Simulation summary

Formula & Symmetry & System & Functional & Cell volume per atom [Å³ per atom] & measured \\
\hline
GeSn4S5 & R-3m & - & r2SCAN meta-GGA & 23.5 & - \\
Cd2Zn3S3Se2 & R3m & - & DFT (PBEsol) & 22.5 & - \\
Na$_2$TeSOF$_4$ & Cm, No. 8 & - & DFT (PBEsol) & 17.2 & - \\
B1 magnesium telluride & - & - & DFT-LDA & 24.9 & MgTe (P63mc): volume = 33.00 Å³/atom (diffraction) \\
TiAl$_4$ & I4/m, No. 87 & - & r2SCAN meta-GGA & 15.9 & - \\
MgPd2Cu & P4/mmm & - & DFT-LDA & 13.7 & - \\
BeCu2SiS4 & I-42m & +1% biaxial strain in the (100) plane & r2SCAN+D4 & 16.5 & - \\
Pb$_3$GeO$_8$ & R$\bar{3}$, No. 148 & - & MS2 & 11.8 & - \\
SrSnO3 & R-3c & - & WC & 13.5 & SrSnO3 (Pnma): volume = 13.07 Å³/atom (diffraction) \\
PbSn$_2$Se$_3$ & Immm, No. 71 & - & r2SCAN meta-GGA & 28.0 & - \\
TiSn$_3$O$_8$ & C222, No. 21 & - & PET-OMat-S+D3(BJ) (machine-learned potential) & 13.4 & - \\
Ta$_3$TiW$_4$ & P4/mmm, No. 123 & - & HSE06 hybrid DFT & 16.5 & - \\
TaNbAsP & Pc, No. 7 & - & Hartree-Fock & 17.2 & - \\
Sr$_4$Te$_3$ & R$\bar{3}$m, No. 166 & - & r2SCAN meta-GGA & 41.5 & - \\
rocksalt barium oxide & Fm$\bar{3}$m, No. 225 & -1.2% biaxial strain in the (001) plane & rigid-ion Morse (force field) & 20.4 & - \\
CdZn2S2Se & I-4m2 & - & DFT-LDA & 21.1 & - \\
RbSnH$_2$ & C2, No. 5 & - & r2SCAN meta-GGA & 29.3 & - \\
CdHg$_2$ZnS$_4$ & Cm, No. 8 & -1.5% uniaxial strain along [100] & DFT-LDA & 23.1 & - \\
Sn$_3$SeS$_5$ & P3m1, No. 156 & - & r2SCAN+D3(BJ) & 23.5 & - \\
Ta$_3$AlC$_2$ & P6$_3$/mmc, No. 194 & at 4 GPa & r2SCAN meta-GGA & 13.0 & Ta3AlC2 (P63/mmc) at ambient pressure: volume = 13.32 Å³/atom (293 K, diffraction) \\
Sc$_2$CuAg & P4/mmm, No. 123 & - & OFR2 & 18.1 & - \\
RbNaAu$_2$SeS & Amm2, No. 38 & - & DFT (PBEsol) & 28.2 & - \\
CuGeAsTe & R3m, No. 160 & - & vdW-DF-cx & 25.2 & - \\
Mn2YGe2 & I4/mmm, #139 & - & r2SCAN meta-GGA & 18.3 & - \\